Computed values

formula; symmetry; experimental value; method; volume per atom [Å^3/atom]
GaBa2O3F; I4mm, tetragonal; -; r2SCAN+rVV10; 15.3
BaZrO3 (BZO); I4/mcm, tetragonal; BaZrO3 (Pm-3m): volume = 14.73 Å³/atom (diffraction); r2SCAN; 14.9
AlMo3Hf3As2; P-62m, hexagonal; -; r2SCAN; 17.0
ZrAu2; I4/mmm; -; r2SCAN; 18.8